[PBEsol+DMFT] Ni5CdP [P4/mmm]: largest lasting moment of a d shell in the paramagnet = 0.179 μB, largest instantaneous moment of a d shell = 0.976 μB, mass enhancement of the quasiparticles = 1.498
[PBEsol+DMFT] Rh2AgCu3 [P4/mmm]: computed band gap = 0.00 eV
[DFT-r2SCAN] Al2Ti2O7 [C2/c]: mean distance from the Ti site to its 4 nearest neighbours = 1.838 Å
[DFT-HSE06] Cs2PdF3I [Amm2] (remark: doubtful): hole mass (harmonic mean over directions) = 1.174 m_e
[PET-OMat-S (machine-learned potential)] PtPd6Cu [P4/mmm]: energy of formation = -0.05 eV per atom
[RPA@PBEsol] Mn2CoZn [F-43m] (remark: not the ground state; doubtful: it includes the strain energy of another functional's geometry): energy of formation = 0.08 eV per atom
[vdW-DF-cx] HgZn4S2Se3 [R3m]: computed band gap = 0.89 eV
[DFT-r2SCAN] ordered Ba0.75Ca0.25O [Cmmm]: computed smallest direct gap = 2.204 eV
[DFT-r2SCAN] CaSi2O5 [Cmcm] (remark: doubtful: it includes the strain energy of another functional's geometry): energy of formation = -2.95 eV per atom [lab value: CaSi2O5 (P-1): formation enthalpy -2483 kJ/mol (by high-temperature oxide melt calorimetry)]
[r2SCANh] NaLi2Ba3SbBi2 [Imm2]: computed band gap = 1.39 eV
[DFT-PBEsol] Ti3SnO [Pm-3m]: lattice constant a = 4.157 Å, density = 6.435 g/cm³, mean distance to the nearest neighbour = 2.251 Å
[DFT-HSE06] AgInSTe [R3m] (remark: doubtful): mean Fermi velocity = 3.287 10⁵ m/s
[MACE-MPA-0 (machine-learned potential)] IrCo3 [Imm2], +0.8% biaxial strain in the (001) plane: energy relative to the unstrained cell = 2.113 meV/atom, mean in-plane stress, positive in tension = 3.472 GPa
[PBEsol+DMFT] Ti2Pt6B [Fm-3m]: largest lasting moment of a d shell in the paramagnet = 0.654 μB, largest instantaneous moment of a d shell = 1.661 μB, mass enhancement of the quasiparticles = 1.288
[r2SCAN+D3(BJ)] C10H24Cu2N4O8 [P-1], external pressure of 2 GPa (remark: not the ground state; without LO-TO splitting): top optical phonon = 3199 cm⁻¹
[DFT-r2SCAN] ordered Hf0.6Zr0.4O2 [R-3m]: density = 9.019 g/cm³, mean distance to the nearest neighbour = 2.179 Å, lattice constant a = 3.576 Å, lattice constant c = 43.79 Å, mean distance from the Zr site to its 8 nearest neighbours = 2.200 Å